CoNi5 (space group P-62m, No. 189), under biaxial strain of -1% in the (0001) plane | TM | magnetic moment 0.84 μB per atom
FeMoSe4 (space group P2/c, No. 13) | BEEF-vdW | calculated band gap 0.00 eV
HfMgNi4 (space group F-43m, No. 216), -3.6% biaxial (001) strain at constant perpendicular cell length | HSE | calculated band gap 0.00 eV
C48H26N20 (space group P-1), at 3 GPa | rVV10 | length of lattice vector a 6.505 Å | b-axis length 10.01 Å | lattice constant c 13.81 Å | volumetric mass density 1.674 g cm⁻³ | average nearest-neighbor distance ⟨dNN⟩ 1.161 Å | minimum first-shell distance around N 1.028 Å; vs experiment: C48H26N20 (P-1): a = 6.886, b = 10.615, c = 14.45 Å (single crystal, 200 K, single-crystal X-ray diffraction, on the paper's own axes)
FeRuZn6 (space group Cmcm, No. 63), strained +2.25% in shear between [010] and [001] | GGA-PBEsol | density of states within about 0.4 eV of the Fermi energy 0.360 states/eV per atom | maximum spin magnetic moment on a single atom 2.058 μB | strain energy Es 1.800 meV atom⁻¹ | τ 1.969 GPa
Ba3Mn2FeO9 (space group P3m1), +0.75% biaxial strain in the (0001) plane | BEEF-vdW | magnetic moment 0.27 μB per atom
AlO7ScZn4 (space group P63/mmc, No. 194) | LDA | harmonic mean of the directional hole effective masses 1.234 m_0
Al4As4HgS (space group R3m, No. 160) | HSE | calculated lowest direct bandgap 2.049 eV